formula & symmetry & method & lattice constant a [Å] & lattice constant b [Å] & lattice constant c [Å] & measured \\
\hline
orthorhombic TbScO3 & Pnma, no. 62 & r2SCAN+D3 & 5.714 & 7.882 & 5.419 & a = 5.729, b = 7.917, c = 5.465 Å (diffraction, on the paper's own axes) \\